DFT results

Crystal; Space group; System; Theory; Remark; Result; experimental value
GaCuS2; P3m1, no. 156; -; WC; -; mean atomic volume 16.9 Å³ per atom; GaCuS2 (I-42d): volume 18.75 Å³/atom (diffraction)
bcc indium; -; -; r2SCAN+D3(BJ); -; "density of electronic states g(E) within roughly 0.2 eV on either side of the Fermi level 0.449 states/eV per atom; Fermi velocity averaged over the Fermi surface 15.85 10⁵ m/s; elastic tensor component C11 38.85 GPa; elastic tensor component C12 46.61 GPa; elastic tensor component C44 7.22 GPa"; -
TaCrN2; Imm2, no. 44; -; DFT (PBE); -; magnetic moment per atom 0.21 μB per atom; -
SnPtS4; P3m1, no. 156; uniaxial [11-20] strain of -2.4%; HSE06@PBE; -; theoretical Eg^dir 2.148 eV; -
HfSn3C4; P-43m, no. 215; -; PET-OMAD-S (machine-learned potential); -; mean atomic volume 16.0 Å³ per atom; -
PbSnNF; -; two-dimensional structure, isotropic in-plane strain of +2.4%; DFT (PBE); doubtful; E_vac − E_VBM 4.84 eV; -
antimony triiodide (SbI3); -; two-dimensional structure; DFT (LDA); -; E_vac − E_VBM 6.16 eV; -
Hf2Ga6C; Fm-3m, no. 225; -; DFT (LDA); doubtful: it includes the strain energy of another functional's geometry; enthalpy of formation 0.19 eV atom⁻¹; -
indium(III) oxide (In2O3); Pbca, no. 61; under +2.25% shear between [100] and [001]; DFT (r2SCAN); -; effective mass of electrons 0.18 m_e; unstrained In2O3 (cubic, Ia-3): electron mass 0.3 m_e
Ag5NiSn2; Pmm2, no. 25; -; vdW-DF; -; density of electronic states g(E) within roughly 0.2 eV on either side of the Fermi level 0.404 states/eV per atom; -
AgH2N; I-4; at 2 GPa; DFT (r2SCAN); -; mean atomic volume 10.3 Å³ per atom; -
ordered Sn0.25Si0.25Ge0.5; R3m, no. 160; (0001)-plane biaxial strain: +1.6%, cell clamped out of plane; DFT (LDA); -; theoretical energy band gap 0.00 eV; -
TiNiAl2; I4/mmm, no. 139; uniaxially strained by +4.5% along [001], zero transverse strain; MACE-MPA-0 (machine-learned potential); without LO-TO splitting; highest optical phonon frequency at Γ 300 cm⁻¹; -
ordered Mg0.4Zn0.6O; Imm2, no. 44; -; MACE-MPA-0+D3(BJ) (machine-learned potential); -; mean atomic volume 12.0 Å³ per atom; -
GST124 (GeSb2Te4); R3m, no. 160; -; DFT (LDA); -; mean atomic volume 29.8 Å³ per atom; -
LaLuAl2O6; I-42m, no. 121; uniaxial [110] strain of -1%; MACE-MPA-0 (machine-learned potential); -; mean atomic volume 10.5 Å³ per atom; -
barium aluminum niobate (Ba2AlNbO6); P4/mmm, no. 123; -; r2SCAN+D3(BJ)-ATM; doubtful; effective mass of electrons 0.45 m_e; -
MoNbSe4; P-6m2, no. 187; +0.8% (0001) biaxial strain; PBE+D3(BJ); -; "density of electronic states g(E) within roughly 0.2 eV on either side of the Fermi level 0.471 states/eV per atom; E(ε) − E(0) 1.439 meV per atom; average in-plane stress (tensile positive) 1.584 GPa"; -
ZrSnTe4; -; sheet; hybrid DFT (HSE06); -; theoretical energy band gap 0.00 eV; -
MgPbSSe; R3m, no. 160; -1.6% (11-20) biaxial strain; DFT (LDA); -; theoretical Eg^dir 1.027 eV; -
ordered HfVSi1.5Ge0.5; Pm, no. 6; keeping the Ti2V2Si3Ge lattice; r2SCAN+rVV10; -; density of electronic states g(E) within roughly 0.2 eV on either side of the Fermi level 0.472 states/eV per atom; -
Pb3CdS4; R-3m, no. 166; -; DFT (r2SCAN); doubtful: it includes the strain energy of another functional's geometry; enthalpy of formation -0.66 eV atom⁻¹; -
SnSSe; -; two-dimensional structure, isotropic in-plane strain of -0.8%; r2SCAN+rVV10; doubtful: the differences between the cells may be largely numerical noise or rounding; effective mass of electrons 0.33 m_e; -
chromium monoxide (CrO); P42/mmc, no. 131; -0.8% (001) biaxial strain; DFT (r2SCAN); -; mean atomic volume 11.5 Å³ per atom; -